Calculations on tetragonal AuHf2Ni2 [No. 127] (-3% biaxial strain in the (100) plane) with r2SCAN yield an atomic volume of 15 Å³/atom. With HSE06, we obtain for hexagonal CuGeLa [No. 187] (+1.5% biaxial strain in the (0001) plane) an atomic volume of 23 Å³/atom. Calculations on YNi4B [P6/mmm] with r2SCAN yield an atomic volume of 12 Å³/atom. With HSEsol+SOC, we obtain for orthorhombic Ge2Nb2TaV [No. 71] an atomic volume of 16 Å³/atom. With r2SCAN, we obtain for rhombohedral Be2Se3Te2Zn3 [No. 160] (at 1 GPa) an atomic volume of 22 Å³/atom. With PBEsol, we obtain for tetragonal Ni2SSe [No. 115] an atomic volume of 17 Å³/atom. With PBEsol, we obtain for tetragonal BaCdFSb [No. 129] an atomic volume of 25 Å³/atom. Experiment gives BaCdFSb (P4/nmm) a volume of 25.53 Å³/atom (200 K, diffraction). With PBEsol, we obtain for orthorhombic AgBaTe3Y [No. 63] an atomic volume of 31 Å³/atom. When it is measured, the volume is 31.42 Å³/atom (diffraction). Calculations on monoclinic C4H8CuN2O4 [No. 14] (at 6 GPa) with HSE06+D3 yield an atomic volume of 7 Å³/atom. Experimentally, C4H8CuN2O4 (P21/c) at ambient pressure has a volume of 8.43 Å³/atom (298 K, diffraction). With PBEsol, we obtain for monoclinic CaHg3Mg2O6 [No. 12] an atomic volume of 14 Å³/atom. Calculations on monoclinic Al2NPTi6 [No. 12] with HSE06 yield an atomic volume of 15 Å³/atom. With GFN1-xTB (tight binding), we obtain for SC16 AsGa an atomic volume of 22 Å³/atom. When AsGa (F-43m) is measured, the volume is 22.59 Å³/atom (diffraction).